Formula	Space group	Case	experiment	Theory	Remark	Result
Ir5Cu	P4/mmm	-	-	LDA	-	computed electronic band gap 0.0 eV
LaYMo2N6	Amm2	ε_biax = -1.5% in the (010) plane	-	r2SCAN	doubtful	low-frequency dielectric constant 26
ordered La3PSe0.5S1.5	C2	-	-	r2SCAN	-	crystallographic density D_x 5.525 g cm⁻³; avg. NN distance r_NN 2.956 Å; cell parameter a 7.326 Å; b 12.71 Å; c 7.328 Å; β (conventional cell) 109.4 °
molybdenum	-	+1.6% biaxial strain parallel to (110), zero out-of-plane strain	Mo (Im-3m): product of resistivity and mean free path 7.7 10⁻¹⁶ Ω m² (film, 295 K, by Fuchs' model, Fuchs-Sondheimer fit of resistivity against thickness); unstrained Mo (Im-3m): plasma energy 5.78 eV (from infrared Drude fit, optical)	PBEsol	-	density of electronic states g(E) within roughly 0.2 eV on either side of the Fermi level 0.636 states/eV per atom; average Fermi velocity 7.688 10⁵ m/s; orientationally averaged unscreened plasma frequency 8.498 eV; (ρλ)_avg over directions 6.133 10⁻¹⁶ Ω m²; strain energy 15.37 meV per atom; mean in-plane stress (negative in compression) 9.491 GPa
YAl3O6	R-3	-	-	r2SCANh	-	computed electronic band gap 6.7 eV
TaFeIr2	I-4m2	at the lattice parameters of CrFeIr2	-	WC	-	net magnetization 0.2 μB/atom
OsTlOCl4	C2/m	ε_biax = +1% in the (100) plane	-	SCAN+rVV10	-	computed electronic band gap 0.0 eV
Mo3As2P	P-62c	-	-	r2SCAN+rVV10	-	average volume per atom 16 Å³ per atom
copper antimony ditelluride	Pnma	-	CuSbTe2 (phase not stated): Debye temperature 175 K	PET-OMAD-S (machine-learned potential)	-	G_Hill 16.41 GPa; Hill-averaged Young's modulus 42.98 GPa; polycrystalline Poisson's ratio ν (Hill average) 0.310; longitudinal sound speed in the polycrystalline material 3.031 km s⁻¹; transverse sound velocity v_t of the polycrystalline aggregate 1.591 km s⁻¹; Debye temperature from elastic constants 174.0 K
K2ZrWO6	Fm-3m	-	-	r2SCAN	-	minimum optical phonon frequency ω_min at the Γ point (imaginary modes negative) 107.4 1/cm; isotropic average of the lattice thermal conductivity tensor at room temperature 9.002 W/mK; isotropic average of the lattice thermal conductivity tensor at room temperature in the absence of isotopic disorder 9.101 W/mK
V3PdN	Pm-3m	-	-	GAM	-	minimum optical phonon frequency ω_min at the Γ point (imaginary modes negative) 111.6 1/cm
Ag3SO4F	P-43m	-	-	r2SCAN	-	electron effective mass 0.43 mₑ
Cs3AuCl2	I4/mmm	-	-	rev-vdW-DF2	-	orientationally averaged effective hole mass (harmonic average) 0.733 mₑ; G_Hill 6.18 GPa; Hill-averaged Young's modulus 15.92 GPa; elastic stiffness coefficient c11 20.35 GPa; elastic stiffness coefficient c12 14.50 GPa
ordered Sr0.25Ca0.75Ge	Cm	+2% axial strain in the [100] direction	-	r2SCAN	-	average volume per atom 26 Å³ per atom
yttrium orthotantalate	C2/m	-	-	SOGGA11	-	electron effective mass 1.08 mₑ
WRe2S5Te	P3m1	-	-	r2SCAN+rVV10	-	E_f -0.5 eV per atom
La2Ni2AlSi	P4mm	-	-	PET-OMat-S (machine-learned potential)	-	elastic stiffness coefficient c44 12.04 GPa; polycrystalline Poisson's ratio ν (Hill average) 0.332; longitudinal sound speed in the polycrystalline material 3.756 km s⁻¹; transverse sound velocity v_t of the polycrystalline aggregate 1.883 km s⁻¹; Debye temperature from elastic constants 228.2 K
KHI2	I4/mcm	-	-	PET-OMat-S (machine-learned potential)	-	elastic stiffness coefficient c44 3.35 GPa; polycrystalline Poisson's ratio ν (Hill average) 0.280; longitudinal sound speed in the polycrystalline material 2.150 km s⁻¹; transverse sound velocity v_t of the polycrystalline aggregate 1.188 km s⁻¹; Debye temperature from elastic constants 118.2 K
BaTa2S6	P-31m	-	-	HSE06	-	crystallographic density D_x 4.805 g cm⁻³; avg. NN distance r_NN 2.520 Å; cell parameter a 6.399 Å; c 6.740 Å; S-site bond length averaged over the 2 nearest neighbours 2.435 Å
YNiAuZn	R3m	ε_biax = +0.75% in the (0001) plane	-	SevenNet-l3i5 (machine-learned potential)	without LO-TO splitting	maximum zone-center phonon frequency (no LO-TO splitting) 189 1/cm
VPd6In	P4/mmm	-	-	r2SCAN+SOC	-	net magnetization 0.1 μB/atom
Ag2CuSbS4	I-4	-	-	PBEsol	-	bulk modulus K 68 GPa
Sc2GaAl3N6	P3m1	-	-	N12	-	computed direct band gap 1.803 eV
CaCdO2	R-3m	-	-	PBEsol	without LO-TO splitting	maximum zone-center phonon frequency (no LO-TO splitting) 452 1/cm